DFT results

| Crystal | Space group | System | experiment | Method | Remark | Result |
|---|---|---|---|---|---|---|
| B₂PN | - | two-dimensional (2D) nanosheet, ε_biax = +3% in plane | - | AM05 | - | energy relative to the unstrained cell 44.84 meV/atom; mean in-plane stress, positive in tension 6.191 N/m |
| LuNbO4 | P-4m2 | - | - | LAK | doubtful | electron effective mass 0.75 electron masses |
| ordered Sb₂Se₀.₅Te₂.₅ | C2/m | -1.5% [100] uniaxial strain | - | LDA | - | volume 29.8 Å³ per atom |
| ordered In₀.₅Al₀.₅GaO₃ | Cm | - | - | LDA | - | formation energy -2.31 eV per atom |
| TiSe2 | P-3m1 | on the lattice of HfSe2 | unstrained TiSe2 (P-3m1): C33 39 GPa, C44 14.3 GPa | PBE+D3(BJ) | - | elastic constant C33 11.17 GPa; elastic constant C44 8.61 GPa |
| Hf₃Si₃N₈ | P6̄ | - | - | PBE | - | density 6.323 g/cm³; mean distance to the nearest neighbour 1.838 Å; lattice constant a 8.370 Å; lattice constant c 3.167 Å; mean distance from the Hf site to its 4 nearest neighbours 2.030 Å |
| TaZrHfSe₆ | - | two-dimensional (2D) nanosheet | - | SCAN | doubtful | density of states within about 0.2 eV of the Fermi level 0.417 states/eV per atom |
| ordered W₀.₅Mo₀.₅Se₂ | P6̄m2 | - | - | PET-OMAD-S+D3(BJ) (machine-learned potential) | without LO-TO splitting | highest zone-center phonon 358 cm⁻¹ |